We ran HISS on a 2D slab of ordered W0.5Mo0.5S1.5Se0.5 (-1% uniaxial strain in its plane, at right angles to a shortest lattice vector) and found that its calculated minimum direct energy gap is 2.281 eV, its hole effective mass mh* harmonically averaged over directions is 0.407 m0, its elastic strain energy is 1.387 meV/atom and its in-plane uniaxial stress (+ tensile, − compressive) is -1.543 N/m.

We ran B1WC on BP (space group P63/mmc, no. 194) (+1.5% biaxial strain in the (0001) plane, other dimensions held) and found that its calculated minimum direct energy gap is 1.516 eV. Experiment gives BP (F-43m) a smallest direct gap of 4.25 eV (film, photo- and electroreflectance).

When NaBiCl6 (space group R-3m) is calculated with HSE06 hybrid DFT, the calculated minimum direct energy gap is 1.862 eV.

When Ti2P2O9 (space group P21/c) is calculated with DD-RSH-CAM, the calculated minimum direct energy gap is 7.437 eV.

We ran WC on Li4ZrS4 (space group I-42m, no. 121) and found that its calculated minimum direct energy gap is 3.219 eV.

We ran GGA-PBEsol on K2PbZn2S4 (space group C2/m, no. 12) and found that its calculated minimum direct energy gap is 1.688 eV.

We ran HSE06+D3(BJ) on C4H5N3O5 (space group P-1, no. 2) (-3.6% biaxial strain in the (001) plane, other dimensions held) and found that its calculated minimum direct energy gap is 3.855 eV.

When Pb5SnSe6 (space group P-3m1, no. 164) (+3% uniaxial strain along [0001]) is calculated with HSE06 hybrid DFT, the calculated minimum direct energy gap is 0.598 eV, the elastic strain energy is 3.857 meV/atom and the σ_uniaxial (tensile > 0) is 1.635 GPa.

We ran GGA-PBEsol on ZrMoWO8 (space group Cm, no. 8) and found that its calculated minimum direct energy gap is 2.799 eV.

We ran evGW@r2SCAN on Sr2LaNbO6 (space group C2/m) and found that its calculated minimum direct energy gap is 5.674 eV.

We ran GGA-PBEsol on LuAgMo2O8 (space group P-3m1, no. 164) and found that its calculated minimum direct energy gap is 3.043 eV. In the lab, LuAgMo2O8 (scheelite-type, I41/a) shows a band gap of 3.08 eV.

We ran optB88-vdW on RbKHgTe (space group F-43m, no. 216) and found that its calculated minimum direct energy gap is 1.849 eV.

When Mg2FeH6 (space group Fm-3m) (+6.75% shear strain between [110] and [001]) is calculated with GW (G0W0 from PBE), the calculated minimum direct energy gap is 2.944 eV.

When CS2 (space group Cmce) (at 1.5 GPa) is calculated with DD-r2SCANH, the calculated minimum direct energy gap is 4.783 eV.

When Ca2SiO4 (space group I4/mmm, no. 139) (at 16 GPa) is calculated with HSE06 hybrid DFT, the calculated minimum direct energy gap is 6.997 eV, the shear modulus (VRH average) is 134.2 GPa, the aggregate Young's modulus Y (VRH) is 339.0 GPa, the stiffness matrix element C11 is 399.2 GPa, the stiffness matrix element C12 is 144.6 GPa and the stiffness matrix element C13 is 155.0 GPa. Experimentally, Ca2SiO4 (phase not stated) at ambient pressure has a Young's modulus of 140 GPa.

When CaLaAlS4 (space group P21/m) is calculated with M11, the calculated minimum direct energy gap is 7.647 eV.

When Cu2HgSiS4 (space group I-42m) is calculated with HSE06 hybrid DFT, the calculated minimum direct energy gap is 1.668 eV and the median energy of optical excitations is 6.421 eV.

When C2H6Hg (space group P21/c) (+1.12% shear strain between [001] and [010]) is calculated with DD-r2SCANH, the calculated minimum direct energy gap is 6.908 eV.

We ran r2SCAN+rVV10 on PbH3Cl (space group Cmc21, no. 36) and found that its calculated minimum direct energy gap is 4.202 eV.

We ran HSE06 hybrid DFT on Ba2LaNbO6 (space group C2/m, no. 12) and found that its calculated minimum direct energy gap is 4.684 eV.

We ran HSE06 hybrid DFT on LiHg2InSe2S2 (space group P-4) (-1% biaxial strain in the (001) plane) and found that its calculated minimum direct energy gap is 1.519 eV.

We ran HSE06 hybrid DFT on BaGa4O7 (space group Pmn21, no. 31) and found that its calculated minimum direct energy gap is 4.648 eV.

We ran HSE06+D3(BJ) on C24H20O4 (space group P21/c, no. 14) (at 2 GPa) and found that its calculated minimum direct energy gap is 0.760 eV.

We ran HSE06 hybrid DFT on CsBaP (space group P4/nmm) and found that its calculated minimum direct energy gap is 1.602 eV, its shear modulus (VRH average) is 5.12 GPa, its aggregate Young's modulus Y (VRH) is 13.89 GPa, its stiffness matrix element C11 is 29.33 GPa, its stiffness matrix element C12 is 4.51 GPa and its stiffness matrix element C13 is 12.01 GPa.